When 1T-TaS2 in P-3m1 is calculated with optB88-vdW, the density of states within about 0.2 eV of the Fermi energy is 0.553 states/eV per atom, the Fermi velocity averaged over the Fermi surface is 4.871 10⁵ m/s, the Hill-averaged shear modulus G$_{H}$ is 33.64 GPa, the polycrystalline Young's modulus (Hill) is 82.51 GPa, the C$_{11}$ is 164.3 GPa and the C$_{12}$ is 35.71 GPa. When Nb$_{2}$Ga in I4/mmm is calculated with DFT-r2SCAN, the C$_{13}$ is 113.4 GPa, the C$_{33}$ is 276.4 GPa, the C$_{44}$ is 57.93 GPa, the Poisson's ratio (Hill) is 0.325, the polycrystalline longitudinal sound velocity is 5.573 km/s and the aggregate shear-wave velocity V$_{S}$ is 2.839 km/s. When NbMn4Co in F-43m is calculated with DFT-r2SCAN (remark: doubtful), the bulk modulus is 168 GPa. We ran TASK on Ti3S2Se2Te2 in P3m1 and found that its density of states within about 0.2 eV of the Fermi energy is 0.507 states/eV per atom. When In$_{2}$Al$_{2}$PAs$_{3}$ in Cmmm is calculated with r2SCAN+rVV10, the 589 nm reflectivity is 43.87 %, the 589 nm refractive index is 4.618, the 193 nm refractive index is 1.318 and the imaginary part of the refractive index at 193 nm is 2.291. When SiTe$_{3}$ in P4/mmm is calculated with DFT-r2SCAN, the atomic volume is 29 Å³ per atom. When HfMnRhGe in F$\bar{4}$3m is calculated with BEEF-vdW, the formation energy is -0.5 eV/atom. We ran TM on Pd$_{3}$Cd$_{7}$ in Im$\bar{3}$m and found that its atomic volume is 20 Å³ per atom. We ran PET-MAD-S 1.6 (machine-learned potential) on W$_{4}$MoGe$_{3}$ in I4/mcm and found that its C$_{44}$ is 81.43 GPa, its Poisson's ratio (Hill) is 0.302, its polycrystalline longitudinal sound velocity is 4.936 km/s, its aggregate shear-wave velocity V$_{S}$ is 2.631 km/s and its θ$_{D}$ from the mean sound velocity is 354.6 K. We ran PET-MAD-S 1.6 (machine-learned potential) on zinc-blende MgSe in F$\bar{4}$3m and found that its Hill-averaged shear modulus G$_{H}$ is 17.41 GPa, its polycrystalline Young's modulus (Hill) is 46.50 GPa, its C$_{11}$ is 60.38 GPa, its C$_{12}$ is 40.48 GPa, its C$_{44}$ is 25.31 GPa and its Poisson's ratio (Hill) is 0.336. Experiment gives IrSn (P63/mmc) at ambient pressure a volume of 19.05 Å³/atom (diffraction). We ran DFT (LDA) on NiAs-type IrSn in P6$_{3}$/mmc (at 3 GPa) and found that its atomic volume is 19 Å³ per atom. We ran MACE-MPA-0 (machine-learned potential) on MoNi$_{5}$ in P$\bar{6}$2m and found that its formation energy is -0.1 eV/atom. We ran DD-RSH-CAM on HfTi$_{3}$O$_{8}$ in Immm and found that its calculated lowest direct band-gap energy E$_{dir}$ is 4.666 eV. We ran vdW-DF-cx on ZnPd$_{2}$In in Fm$\bar{3}$m and found that its bulk modulus is 143 GPa. When Ba$_{4}$Bi$_{2}$O in I4mm is calculated with MACE-MPA-0+D3(BJ) (machine-learned potential), the formation energy is -1.5 eV/atom. When beta-tetrathiafulvalene (C$_{6}$H$_{4}$S$_{4}$) (at 3 GPa) is calculated with DSH, the calculated band gap E$_{g}$ is 3.1 eV. We ran AM05 on Nb$_{6}$GaGe in Pm$\bar{3}$ (remark: doubtful: it includes the strain energy of another functional's geometry) and found that its formation energy is -0.3 eV/atom. We ran DFT-r2SCAN on MgZnSn$_{2}$P$_{4}$O$_{16}$ in C2/m and found that its electron effective mass is 0.49 m_0. We ran DFT-HSE06 on BaSiAs$_{2}$O$_{8}$ in C2/m and found that its formation energy is -2.1 eV/atom. We ran DFT-PBEsol on PbZn2Se2Te in P3m1 (remark: doubtful: the gap is so narrow that the bands may be inverted) and found that its electron effective mass is 0.62 m_0. We ran rSCAN on K3In2Br5 in I4/mmm and found that its electron effective mass is 0.36 m_0. When Na2ScBiSe2S2 in P2/m (+1.5% biaxial strain in the (001) plane) is calculated with DFT-HSE06, the maximum first-shell bond length around selenium is 2.991 Å and the relative change in the (001) interplanar spacing is -1.089 %. We ran DFT-r2SCAN on V$_{2}$CuZn in Ama2 and found that its formation energy is 0.1 eV/atom. When VPd$_{3}$ in P6$_{3}$/mmc is calculated with PBEsol+DMFT, the largest persistent d-electron local moment in the paramagnet is 1.421 μ_B, the maximum short-time (τ = 0) d-shell moment is 2.333 μ_B and the quasiparticle mass enhancement factor m*/m$_{b}$ is 2.241.